With DFT-PBE, we obtain for Mg3Ti2O7 (Cmc21) (-1.2% biaxial strain in the (001) plane) a directional harmonic mean hole mass ⟨1/mh*⟩⁻¹ of 0.997 m0. With PET-MAD-S 1.6 (machine-learned potential), we obtain for GeSe4Sr3 (Pm-3m) (remark: without LO-TO splitting) a highest-frequency Γ mode without LO–TO splitting of 168 cm^-1. Calculations on CdKSb (P4/nmm) (+1.5% [110] uniaxial strain, lateral dimensions fixed) with SevenNet-0+D3(BJ) (machine-learned potential) yield an E_strain of 0.658 meV atom⁻¹ and a uniaxial tensile stress (negative in compression) of 0.438 GPa. With vdW-DF-cx, we obtain for CdO4SnZn (Pmma) ((001) in-plane biaxial strain of -1.6%) a cell volume per atom of 13.0 Å3/atom. With PET-OMAD-S (machine-learned potential), we obtain for N2SnZn (P-6m2) (remark: doubtful: it includes the strain energy of another functional's geometry) a formation enthalpy of 0.70 eV/atom. With DFT-PBEsol, we obtain for HfN3NbV (Imm2) a cell volume per atom of 10.3 Å3/atom. With DFT-HSE06, we obtain for Al3GaN6Sc2 (C2/m) (C2/m ordering, 43% unlike pairs) (remark: doubtful: it includes the strain energy of another functional's geometry) an energy relative to the C2/m ordering with 57% unlike pairs of -25.63 meV atom⁻¹. With DFT (LDA), we obtain for Cs2F6Sn (Fm-3m) (remark: doubtful) a directional harmonic mean hole mass ⟨1/mh*⟩⁻¹ of 4.959 m0. Calculations on C4Eu2Li3Nb (C2/c) with PBE+U yield an a-axis length of 11.99 Å, a lattice parameter b of 5.605 Å, a c lattice constant of 9.720 Å and a lattice angle β of the conventional cell of 114.4 deg. With r²SCAN+D3(BJ), we obtain for Se4TaZr (P2/m) a formation enthalpy of -1.22 eV/atom. Calculations on GeO8Si2Sn (P3m1) with PBE0@PBE yield a calculated min. direct gap of 5.761 eV. Calculations on Ru7Pt3 (Amm2) (+1.2% uniaxial strain along [001]) with DFT-PBEsol yield an average DOS within approximately ±0.2 eV of the Fermi level of 1.027 states/eV per atom, an E_strain of 2.585 meV atom⁻¹ and a uniaxial tensile stress (negative in compression) of 4.984 GPa. Calculations on K2MoCl6 (Fm-3m) with MS2 yield an average DOS within approximately ±0.2 eV of the Fermi level of 0.580 states/eV per atom, a spin polarisation in the vicinity of the Fermi level of 100 % and a highest spin moment of any atom of 1.648 μ_B. With DFT-PBE, we obtain for Ba2CrMnO6 (P-3m1) (-1% biaxial strain in the (0001) plane) an average DOS within approximately ±0.2 eV of the Fermi level of 0.447 states/eV per atom, a spin polarisation in the vicinity of the Fermi level of 77.32 %, a highest spin moment of any atom of 2.248 μ_B, an E_strain of 1.935 meV atom⁻¹ and a mean in-plane stress (negative in compression) of -2.104 GPa. Calculations on MoN2Ta (Pnnm) with DFT-PBE yield a formation enthalpy of -0.70 eV/atom. Calculations on hexagonal Cl3La (P63/m) ((0001) in-plane biaxial strain of -2.4%) with DFT-HSE06 yield a calculated E_gap of 5.83 eV. As measured, unstrained Cl3La (P63/m) has a band gap of 7.0 eV. Calculations on O6ScSr2Ta (C2/c) with PBE0 yield a calculated E_gap of 5.76 eV. Calculations on Mo2P4TaW (Pmm2) with vdW-DF-cx (remark: doubtful: it includes the strain energy of another functional's geometry) yield a formation enthalpy of -0.69 eV/atom. With DFT-r2SCAN, we obtain for GeMg4O8Sn (P2/m) an average electron effective mass of 0.34 m0. Calculations on Ga2Al2AsSb3 (R3m) with DFT-PBEsol (remark: doubtful: the gap is so narrow that the bands may be inverted) yield an average electron effective mass of 0.07 m0. Calculations on NbP (Fm-3m) with DFT-PBE yield an average DOS within approximately ±0.2 eV of the Fermi level of 0.766 states/eV per atom, a modulus of rigidity (Hill average) of 86.22 GPa, an isotropic Young's modulus in the Voigt–Reuss–Hill (VRH) scheme of 221.7 GPa, an E − E(I41md) of 397.0 meV atom⁻¹, a Poisson's ratio (Voigt–Reuss–Hill average) of 0.285 and a longitudinal wave velocity of the polycrystalline aggregate of 6.741 km s⁻¹. With SevenNet-l3i5 (machine-learned potential), we obtain for AlAsBiP (Pmm2) a cell volume per atom of 28.2 Å3/atom. Calculations on NbO6Pb2Sb (Pmm2) with HSE06@PBE yield a calculated min. direct gap of 2.053 eV. Calculations on NiRuSi2 (Pmn21) with DFT (LDA) yield a cell volume per atom of 12.5 Å3/atom.